First-principles data

According to PET-MAD-S 1.6 (machine-learned potential), NbMoTi2Si4 (Pmm2) (remark: doubtful: it relaxed to a cell whose proportions differ from the given one's by over 8%) has a ΔE_f of -0.37 eV per atom. According to PBEsol+D3(BJ), Cd5Hg3Te8 (Cm) (remark: doubtful: it includes the strain energy of another functional's geometry) has a ΔE_f of -0.13 eV per atom. At the r²SCAN level, In5GaSb6 (C2/m, #12) (under an applied pressure of 2 GPa) shows a largest Sb–ligand distance in the first coordination shell of 3.060 Å and a volumetric strain of -3.254 %. At the PBE+SOC level, cubic rubidium cadmium trifluoride shows a cell volume per atom of 18.2 A^3/atom. At the GGA-PBEsol level, CaIn2P2 (P63/mmc, #194) (cell parameters taken from SrIn2P2) shows a mean NN distance of 2.713 Å and a mean bond length between the Ca site and its 6 nearest neighbours of 2.986 Å. At the PBE+D3(BJ) level, TiMoSe4 (P-6m2) (+1.5% shear strain between [0001] and [11-20]) shows a mean NN distance of 2.537 Å, a shortest center-to-vertex distance in the Ti coordination polyhedron of 2.533 Å and a largest Ti–ligand distance in the first coordination shell of 2.543 Å. According to r²SCAN, CuGaBr4 (C2/m, #12) (remark: doubtful: it includes the strain energy of another functional's geometry) has a ΔE_f of -0.77 eV per atom. According to HSE, a sheet of TiSe2 (remark: doubtful: this k-mesh is coarse for a metal) has a vacuum work function of 5.16 eV. At the MS2 level, a two-dimensional crystal of MnSSe shows a maximum spin magnetic moment on a single atom of 2.797 μB. At the rev-vdW-DF2 level, SnSi2C3 (P3m1) shows a ΔE_f of 0.64 eV per atom. According to r²SCAN, TaNb2AsO10 (Pm, #6) (remark: doubtful) has a directionally averaged hole effective mass (harmonic mean) of 8.932 m_0. According to GGA-PBE, Hf2GeSiO8 (Cmmm, #65) (remark: doubtful: it includes the strain energy of another functional's geometry) has a ΔE_f of -2.65 eV per atom. At the GGA-PBEsol level, NbMoO5 (Amm2) (remark: doubtful) shows an electronic DOS in a window of about ±0.2 eV centered on the Fermi energy of 0.268 states/eV per atom. At the GGA-PBEsol level, YInAl2N4 (P2/m, #10) (remark: without LO-TO splitting) shows a highest optical phonon frequency at Γ of 642 cm-1. At the GGA-PBE level, HfWSbP (Imm2, #44) ((001)-plane biaxial strain: -1.2%) shows an electronic DOS in a window of about ±0.2 eV centered on the Fermi energy of 0.165 states/eV per atom, an energy relative to the unstrained structure of 4.662 meV/atom and a mean biaxial stress (tension positive) of -3.372 GPa. At the GGA-PBEsol level, Cd4HgSSe4 (R3m, #160) (under an applied pressure of 4 GPa) (remark: doubtful: the gap is so narrow that the bands may be crossed or inverted) shows a calculated direct gap E_g,dir of 0.086 eV. According to BLYP, PtNi5 (Cmmm) (-2% uniaxial strain along [001]) has an electronic DOS in a window of about ±0.2 eV centered on the Fermi energy of 1.613 states/eV per atom, a spin polarisation near the Fermi level of -76.33 % and a maximum spin magnetic moment on a single atom of 0.679 μB. At the GGA-PBEsol level, TaNbN2 (P-6m2, #187) ((0001)-plane biaxial strain: -1.2%) shows an electronic DOS in a window of about ±0.2 eV centered on the Fermi energy of 0.071 states/eV per atom, an energy relative to the unstrained structure of 8.293 meV/atom and a mean biaxial stress (tension positive) of -10.08 GPa. According to GGA-PBE, Ge2Si (C2/m) has a lowest q = 0 optical phonon frequency ν_opt (minus sign if imaginary) of 85.13 cm-1. According to GGA-PBE, Ga3PAs2 (P3m1, #156) has a cell volume per atom of 22.7 A^3/atom. According to SCAN, GaAlAsSb (R3m, #160) (remark: doubtful: it includes the strain energy of another functional's geometry) has a ΔE_f of -0.27 eV per atom. At the PBE0@PBE level, GeSi2N4 (Imma, #74) shows a calculated E_g of 3.88 eV. According to WC, CdZnS2 (P3m1, #156) ((0001)-plane biaxial strain: +1%) has an energy relative to the unstrained structure of 1.333 meV/atom and a mean biaxial stress (tension positive) of 1.109 GPa. At the PBE+D3(BJ) level, NbW3S5Se3 (Pm, #6) ((001)-plane biaxial strain: +0.75%) shows a largest Nb–ligand distance in the first coordination shell of 2.564 Å and a perpendicular strain ε_⊥ along the (001) normal of -0.267 %. When Mn2O3 (Pbca) is measured, the ordered moment is 4.2 μB (for Mn, 2 K, neutron powder diffraction). At the GGA-PBE level, manganese sesquioxide (Mn2O3) (Ia-3, #206) shows a maximum spin magnetic moment on a single atom of 3.812 μB. At the GGA-PBE level, LuYO3 (P3m1, #156) ((0001)-plane biaxial strain: -1%) shows an energy relative to the unstrained structure of 2.457 meV/atom and a mean biaxial stress (tension positive) of -2.943 GPa. According to RPBE, PbTaGe2 (Pmm2) has a cell volume per atom of 27.0 A^3/atom. At the r²SCAN level, PbSnSTe (P4/mmm, #123) (under an applied pressure of 3 GPa) shows a unit cell dimension a of 4.334 Å, a lattice parameter c of 6.076 Å, a ρ_calc of 7.066 g/cm3, a mean NN distance of 3.038 Å, a shortest center-to-vertex distance in the Sn coordination polyhedron of 3.038 Å and a largest Sn–ligand distance in the first coordination shell of 3.065 Å. At the WC level, ZnSiN2 (P3m1) (-0.5% uniaxial strain along [0001]) shows a calculated direct gap E_g,dir of 0.702 eV. At the GGA-PBEsol level, Ba2RuNbO6 (P4/mmm) (+1.5% biaxial strain in the (110) plane) shows a calculated E_g of 0.00 eV. At the optB88-vdW level, PbCdPF (P4/nmm) shows a lowest q = 0 optical phonon frequency ν_opt (minus sign if imaginary) of 24.35 cm-1. At the revPBE level, Ba2NbTiO6 (P4/mmm, #123) shows a ΔE_f of -2.97 eV per atom.